| formula | space group | case | experiment | method | remark | result |
|---|---|---|---|---|---|---|
| NiAs-type CrSb | P63/mmc | (10-10) surface, 13.9 Å film | - | DFT-LDA | - | density of states within about 0.2 eV of the Fermi energy 0.539 states/eV per atom; maximum spin magnetic moment on a single atom 3.294 Bohr magnetons |
| CsBi2 | Fd-3m | Ge_Bi center, sublattice concentration 1/16 | - | DFT (PBEsol) | - | lattice parameter a 9.561 Å; ⟨d⟩ from the doped site to its 6 NNs 3.251 Å; change in cell volume per atom -1.790 % |
| GeBiTe2 | P2/m | - | - | DFT (PBEsol) | - | lattice parameter a 4.529 Å; unit-cell parameter b 4.245 Å; c-axis length 6.182 Å; mass density 7.555 g/cc; ⟨dNN⟩ 3.091 Å; conventional-cell β 96.95 degrees |
| Ti2N2FBr | Pmm2 | - | - | SevenNet-0+D3(BJ) (machine-learned potential) | - | E_f -1.89 eV/atom |
| CoNi2Si6 | Immm | As_Si center (next to 2 Co and 2 Ni), sublattice concentration 1/24 | - | AM05 | - | density of states within about 0.4 eV of the Fermi energy 0.203 states/eV per atom |
| thenardite (Na2SO4) | Fddd | (010) surface, 12.2 Å film | - | PET-MAD-S 1.6 (machine-learned potential) | - | surface formation energy 0.49 J/m2 |
| Ge2Si(100) | C2/m | 18.0 Å thick hydrogen-passivated film | - | DFT (PBE) | - | calculated min. direct gap 0.899 eV |
| In2S2Se(100) | C2 | 9.9 Å thick film | - | PBEsol+D3(BJ) | doubtful: it includes the strain energy of another functional's geometry | surface formation energy 0.63 J/m2 |
| L12 Au3Li(111) | - | 11.5 Å thick film | - | DFT (PBEsol) | - | work function Φ 4.78 eV |
| α-quartz SiO2 | P3221 | (0001) surface, 7.3 Å film | SiO2 (amorphous): electron affinity = 0.9 eV (300 K, approximate) | PBE+D3 | - | EA 4.79 eV |
| SiGe2N4 | P2_1/m | - | - | RPBE | - | me* 0.34 m0 |
| InAl3N4(11-20) | P3m1 | 8.0 Å thick film | - | PET-OMAD-S (machine-learned potential) | - | surface formation energy 1.77 J/m2 |
| Cs2BrI | P4/mmm | - | - | DFT (PBEsol) | without LO-TO splitting | top zone-centre optical mode 79 1/cm |
| tetragonal FeTe | P4/nmm | sheet, 3 layers | - | rev-vdW-DF2 | - | magnetization M 0.98 Bohr magnetons per atom |
| NiCuSb2 | P-3m1 | Al substituting for Ni, 16.7% Al | - | DFT-LDA | - | density of states within about 0.4 eV of the Fermi energy 0.408 states/eV per atom |
| Sc9Al2InN12 | C2/m | - | - | DFT (PBEsol) | - | mean interatomic distance between indium and its 6 nearest neighbouring atoms 2.262 Å; mean interatomic distance between aluminum and its 6 nearest neighbouring atoms 2.128 Å |
| InN(11-20) | - | 5.4 Å thick film | - | DFT (PBE) | - | surface formation energy 1.31 J/m2 |
| InAlAsSb(11-20) | R3m | 3.9 Å thick film | - | DFT (PBEsol) | - | EA 3.99 eV |
| In2TeS(100) | Pmn2_1 | 8.4 Å thick film | - | DFT (PBEsol) | - | IP 5.40 eV |
| Pd(111) | - | 4.5 Å thick film | - | DFT-LDA | - | density of states within about 0.2 eV of the Fermi energy 2.338 states/eV per atom |
| MnP-type IrSi(001) | Pnma | 9.4 Å thick film | IrSi (Pnma): work function = 5.08 eV (photoemission in UHV) | DFT (PBEsol) | - | work function Φ 4.81 eV |
| Ga3AlO6 | Cm | neutral V_Ga center (site 1 of 3), periodic cell with 30 atoms | - | DFT (PBE) | - | average outward movement of the atoms coordinating the defect site 0.175 Å; maximum host-atom displacement 0.343 Å |
| Cr3Fe2 | C2/m | - | - | PET-OMat-S (machine-learned potential) | - | minimum optical phonon frequency ω_min at the Γ point (imaginary modes negative) 150.6 1/cm |
| ScIn2AlO6 | R3 | neutral Al vacancy, 40-atom cell, from the pure elements | - | SevenNet-l3i5+D3(BJ) (machine-learned potential) | - | energy of formation 11.62 eV |
| Bi2Sb2STe5 | P-1 | neutral S_Sb center, periodic cell with 30 atoms | - | DFT-LDA | doubtful: the moment doesn't fit the electron count, so bands are partly filled on this k-mesh | total magnetization of the cell 0.714 Bohr magnetons; maximum spin magnetic moment on a single atom 0.267 Bohr magnetons |
| MgZnSe2 | P3m1 | - | - | MACE-MPA-0 (machine-learned potential) | - | shear modulus (VRH average) 20.52 GPa; polycrystalline Young's modulus (Hill) 54.21 GPa; elastic modulus C11 80.49 GPa; elastic modulus C12 39.92 GPa; elastic modulus C13 30.56 GPa; elastic modulus C33 91.75 GPa |
| alpha-Ga(001) | - | 7.0 Å thick film | Ga (Cmce): mean surface energy = 0.767 J/m² (283 to 293 K) | CHGNet 0.3.0 (machine-learned potential) | doubtful | surface formation energy 0.23 J/m2 |
| Ti4BNS2 | P-3m1 | O_N center, sublattice concentration 1/4 | - | DFT (PBE) | - | density of states within about 0.4 eV of the Fermi energy 0.313 states/eV per atom |
| YNbO4(100) | P2_1 | 5.2 Å thick film | - | DFT (PBE) | - | EA 3.94 eV |
| alpha-TiO | - | - | a = 9.34 Å (diffraction, on the paper's own axes), density = 4.93 g/cm³ (α, monoclinic, theoretical density) | DFT (PBEsol) | - | lattice parameter a 9.201 Å; unit-cell parameter b 4.119 Å; c-axis length 5.755 Å; mass density 5.093 g/cc; ⟨dNN⟩ 2.017 Å; conventional-cell β 107.4 degrees |
| As2Te3 | C2/m | - | volume = 28.35 Å³/atom (300 K, diffraction) | PBE+D3(BJ) | - | atomic volume 27.4 A^3/atom |
| Cs3K | Fm-3m | - | - | WC | doubtful: the pseudopotential, basis or grid may have caused an error | density of states within about 0.4 eV of the Fermi energy 0.805 states/eV per atom; ΔH_mix from the Im-3m end members Cs and K -13.63 meV/atom |